Computed values

Compound, Space group, System, Method, Result, experiment
CdHg3PbSe5, "Imm2, No. 44", -, HSE06, theoretical smallest valence-to-conduction band gap at the same k-point 0.762 eV, -
Ba2Cu2Cd2Te5, "C2/m, No. 12", -, HSE06, theoretical smallest valence-to-conduction band gap at the same k-point 1.565 eV; G_Hill 15.15 GPa; Young's modulus E in the Hill approximation 39.01 GPa; ν_VRH 0.287; longitudinal wave speed cL in a polycrystal 2.913 km s⁻¹; polycrystalline shear wave velocity 1.593 km s⁻¹, -
Li2InScSSe3, "P1, No. 1", -, rVV10, theoretical smallest valence-to-conduction band gap at the same k-point 2.373 eV, -
Y2SeO6, "I-42m, No. 121", -2% biaxial strain in the (110) plane, PBEsol, theoretical smallest valence-to-conduction band gap at the same k-point 3.759 eV, -
Ba2HfOS3, "Immm, No. 71", "+1% biaxial strain in the (001) plane, other dimensions held", HSE06, "theoretical smallest valence-to-conduction band gap at the same k-point 2.664 eV; E_strain 2.878 meV per atom; average in-plane normal stress (+ tensile, − compressive) 2.059 GPa", -
MgZnSi2P4O16, "C2/m, No. 12", -, HSE06, theoretical smallest valence-to-conduction band gap at the same k-point 6.682 eV, -
antipolar orthorhombic zirconium dioxide, -, +4.5% shear strain between [010] and [001], HSE06, theoretical smallest valence-to-conduction band gap at the same k-point 5.505 eV, "unstrained ZrO2 (monoclinic, P21/c): smallest direct gap 5.3 eV (electron energy loss spectroscopy)"
Sr2HfSe4, "P2_1/m, No. 11", on the lattice of Ba2HfSe4, HSE06, theoretical smallest valence-to-conduction band gap at the same k-point 3.126 eV, -
Cu2InAlO4, P2/m, -, mBJ, theoretical smallest valence-to-conduction band gap at the same k-point 1.441 eV, -
In2GaP2As, "Cm, No. 8", -, HSE06, theoretical smallest valence-to-conduction band gap at the same k-point 1.198 eV; directional harmonic mean hole mass ⟨1/mh*⟩⁻¹ 0.171 m_e, -
potassium pentasulfide, "C2/m, No. 12", -, MS2, theoretical smallest valence-to-conduction band gap at the same k-point 2.051 eV, -
ZnS, P3m1, -, r2SCAN, theoretical smallest valence-to-conduction band gap at the same k-point 2.708 eV, "ZnS (cubic, F-43m): band gap 3.68 eV (298 K)"
C6H2Br2N2O, "P2_12_12_1, No. 19", -, rev-vdW-DF2, theoretical smallest valence-to-conduction band gap at the same k-point 2.097 eV, -
Ca2Hf7O16, "R-3, No. 148", -, HSE06, theoretical smallest valence-to-conduction band gap at the same k-point 6.071 eV, -
C8H9NSe, "P-1, No. 2", +1.5% biaxial strain in the (001) plane, HSE06+D3(BJ), theoretical smallest valence-to-conduction band gap at the same k-point 2.932 eV, -
IAtCl2, "P-1, No. 2", at 1.5 GPa, HSE06+D3, theoretical smallest valence-to-conduction band gap at the same k-point 1.257 eV, -